erlichmanite (OsS₂)
functional: r²SCAN+D3
energy of formation: -0.55 eV per atom
experimental value: formation enthalpy -34.9 kcal/mol (298 K)

Br₃Mo (space group No. 59)
functional: BLYP
remark: it relaxed far from the starting structure
energy of formation: -0.67 eV per atom
experimental value: Br3Mo (phase not stated): formation enthalpy -284 kJ/mol (298 K)

ceria (CeO₂)
functional: PBE+D3
energy of formation: -3.48 eV per atom
experimental value: formation enthalpy -260.2 kcal/mol, or -3.761 eV/atom (fluorite, 298 K)

δ-TiH2 (space group Fm-3m)
functional: revPBE
energy of formation: -0.40 eV per atom
experimental value: formation enthalpy -144.4 kJ/mol (powder, experimental value quoted from a compilation)

CrF₂ (space group No. 14)
functional: HSE06
energy of formation: -2.80 eV per atom
experimental value: formation enthalpy -186.3 kcal/mol, or -2.693 eV/atom (298 K)

LuSi (space group No. 63)
functional: r²SCANh
energy of formation: -0.85 eV per atom

MoO₇TeZn₂ (space group No. 4)
functional: r²SCAN0
energy of formation: -1.68 eV per atom

CsGeB3O7 (space group Pna21)
functional: r2SCAN
energy of formation: -2.38 eV per atom

AlCu₂Mn Heusler alloy
functional: HSE06
energy of formation: -0.21 eV per atom

layered perovskite La₂O₇Ti₂ (space group No. 4)
functional: PBE0
energy of formation: -3.52 eV per atom

hexagonal GaN
functional: PET-MAD (a learned potential that was trained on r²SCAN), at its own relaxed structure and not DFT's
energy of formation: -0.65 eV per atom
experimental value: formation enthalpy -37.7 kcal/mol (N2 equilibrium pressure)

Cu3Au-type Cu₃Pt
functional: HSEsol
energy of formation: -0.17 eV per atom
experimental value: formation enthalpy -43.19 kJ/mol (powder, direct synthesis calorimetry)

KGaSnSe4 (space group I222)
functional: BEEF-vdW
energy of formation: -0.73 eV per atom

C1b MnNiSb
functional: vdW-DF-cx
energy of formation: -0.17 eV per atom

O₃PrSc (space group No. 62)
functional: rVV10
energy of formation: -3.69 eV per atom

Fe₄LaSb₁₂ (space group No. 204)
functional: HSE06+D3
energy of formation: -0.17 eV per atom

AsK₃Se₁₁Ta₂ (space group No. 9)
functional: r2SCAN
energy of formation: -0.85 eV per atom

FeB-type SiTi (space group No. 62)
functional: PBEsol
energy of formation: -0.85 eV per atom
experimental value: formation enthalpy -143 kJ/mol, or -0.741 eV/atom (mass spectrometry)

ClI (space group No. 14)
functional: PBE+D3
energy of formation: -0.24 eV per atom
experimental value: formation enthalpy -8.44 kcal/mol (α, 298 K)

CsCl-type GaRu
functional: B3LYP
energy of formation: -0.31 eV per atom
experimental value: formation enthalpy -70.8 kJ/mol (give or take 0.024, by direct synthesis calorimetry)

B₂Ho (space group No. 191)
functional: optB86b-vdW
energy of formation: -0.67 eV per atom

α-InCl (space group P213)
functional: RPBE
remark: it relaxed far from the starting structure
energy of formation: -0.88 eV per atom
experimental value: formation enthalpy -186.2 kJ/mol, or -0.9649 eV/atom (cubic, 298 K)

FeO (space group Fm-3m)
functional: BEEF-vdW
energy of formation: -0.95 eV per atom
experimental value: formation enthalpy -272 kJ/mol (wüstite, 298.15 K, actual composition about Fe0.95O)

AgTe₂Tl (space group No. 119)
functional: PBE
energy of formation: -0.03 eV per atom
experimental value: formation enthalpy -62.1 kJ/mol (298 K, EMF)

PtHg2 (space group P4/mmm)
functional: SCAN
energy of formation: -0.07 eV per atom
experimental value: formation enthalpy -5.5 kcal/mol

β-FeO₄S
functional: BLYP
energy of formation: -1.18 eV per atom
experimental value: FeO4S (phase not stated): formation enthalpy -932 kJ/mol (298 K)

Os₂Si₃ (space group No. 60)
functional: B3LYP
energy of formation: -0.39 eV per atom
experimental value: formation enthalpy -49.5 kcal/mol (298 K)

C14 Laves phase Cr₂Ti
functional: BLYP
energy of formation: -0.10 eV per atom

CsDyTe₃Zn (space group No. 63)
functional: LAK
energy of formation: -1.24 eV per atom

L12 Cu₃Pd (space group No. 221)
functional: PBEsol
energy of formation: -0.09 eV per atom

Na2CdGe2S6 (space group Cc)
functional: rVV10
energy of formation: -0.71 eV per atom

C54 Si₂Ti
functional: HSE06+D3
energy of formation: -0.73 eV per atom
experimental value: formation enthalpy -170 kJ/mol (give or take 0.029, by high-temperature calorimetry)